DFT results

[PBE] CsCl-type FeAl, (110) surface, 6.1 Å thick film: calculated band gap Eg = 0.0 eV [lab value: bulk FeAl (Pm-3m): band gap 0 eV (metallic, no gap)]
[LDA] In2GaAlN4 (space group P3m1), (11-20) surface, 5.1 Å thick film: calculated band gap Eg = 0.5 eV